With PET-OMat-S (machine-learned potential), we obtain for Pt5IrGe3 [Amm2] a volume per atom of 15.8 Å³/atom.

Calculations on Co5CuTi6 [Cmmm] (+1% biaxial strain in the (100) plane) with r2SCAN meta-GGA (remark: doubtful) yield a volume per atom of 13.7 Å³/atom.

Calculations on Ti<sub>3</sub>VPt<sub>2</sub>Si<sub>3</sub> [No. 156] with MACE-MPA-0 (machine-learned potential) yield a volume per atom of 17.2 Å³/atom.

With DFT (PBEsol), we obtain for Zn<sub>2</sub>Cd<sub>3</sub>S<sub>3</sub>Se<sub>2</sub> [No. 44] a volume per atom of 23.7 Å³/atom.

With PET-OMAD-S (machine-learned potential), we obtain for Y5Se4S [I4/mmm] a volume per atom of 22.5 Å³/atom.

With r2SCAN+D3(BJ), we obtain for C<sub>7</sub>H<sub>6</sub>ClNO<sub>2</sub> [No. 2] (under an applied pressure of 4.5 GPa) a volume per atom of 8.5 Å³/atom. Experimentally, C7H6ClNO2 (P-1) at ambient pressure has a volume of 10.99 Å³/atom (293 K, diffraction).

With rev-vdW-DF2, we obtain for InBNP [No. 12] a volume per atom of 15.6 Å³/atom.

Calculations on C<sub>14</sub>H<sub>8</sub>Hg<sub>2</sub>I<sub>4</sub>S<sub>6</sub> [No. 2] (under biaxial strain of +1.5% in the (001) plane) with r2SCAN+D3(BJ) yield a volume per atom of 18.4 Å³/atom. Experiment gives unstrained C14H8Hg2I4S6 (P-1) a volume of 17.91 Å³/atom (100 K, diffraction).

With r2SCAN meta-GGA, we obtain for Sc<sub>5</sub>Sb<sub>4</sub>Se [No. 87] a volume per atom of 24.4 Å³/atom.

Calculations on Ni<sub>11</sub>Si<sub>5</sub> [No. 221] with MACE-MPA-0 (machine-learned potential) yield a volume per atom of 10.9 Å³/atom.

With DFT (PBEsol), we obtain for CaTaO<sub>2</sub> [No. 12] a volume per atom of 11.5 Å³/atom.

Calculations on Hg5SSeTe3 [R3m] (-1.6% biaxial strain in the (0001) plane) with r2SCAN meta-GGA yield a volume per atom of 31.9 Å³/atom.

With MACE-MPA-0 (machine-learned potential), we obtain for Ni<sub>12</sub>AlP<sub>3</sub> [No. 123] (under an applied pressure of 12 GPa) a volume per atom of 10.3 Å³/atom.

With EAM (force field), we obtain for Co<sub>2</sub>Pt<sub>4</sub>Ni<sub>3</sub> [No. 12] a volume per atom of 12.5 Å³/atom.

With r2SCAN+rVV10, we obtain for Cu<sub>4</sub>Zn<sub>3</sub> [No. 71] (under an applied pressure of 7.5 GPa) a volume per atom of 11.6 Å³/atom.

With r2SCAN meta-GGA, we obtain for Al<sub>2</sub>O<sub>3</sub> [No. 12] a volume per atom of 9.0 Å³/atom. In the lab, Al2O3 (R-3c) shows a volume of 8.53 Å³/atom (diffraction).

Calculations on K<sub>2</sub>GeI<sub>4</sub> [No. 139] with PET-OMAD-S (machine-learned potential) yield a volume per atom of 41.7 Å³/atom.

Calculations on Sc<sub>2</sub>TaVO<sub>8</sub> [No. 38] with SevenNet-0 (machine-learned potential) yield a volume per atom of 14.2 Å³/atom.

Calculations on AuCoS<sub>2</sub> [No. 166] with mBEEF yield a volume per atom of 16.8 Å³/atom.

Calculations on Mn<sub>3</sub>Pt<sub>2</sub>PdNi<sub>2</sub> [No. 47] with SevenNet-0 (machine-learned potential) yield a volume per atom of 13.6 Å³/atom.

Calculations on Y<sub>3</sub>Sc<sub>2</sub>SiTe<sub>5</sub> [No. 12] (under biaxial strain of -0.8% in the (010) plane) with PET-OMat-S (machine-learned potential) yield a volume per atom of 29.2 Å³/atom.

Calculations on Li<sub>2</sub>TiBr<sub>6</sub> [No. 162] with MACE-MPA-0+D3(BJ) (machine-learned potential) yield a volume per atom of 25.1 Å³/atom.

Calculations on hcp Co [No. 194] with DFT (PBEsol) yield a volume per atom of 10.3 Å³/atom. As measured, it has a volume of 11.08 Å³/atom (diffraction).

With AM05, we obtain for Ca2AsI [P3m1] a volume per atom of 33.8 Å³/atom. When Ca2AsI (R-3m) is measured, the volume is 31.10 Å³/atom (diffraction).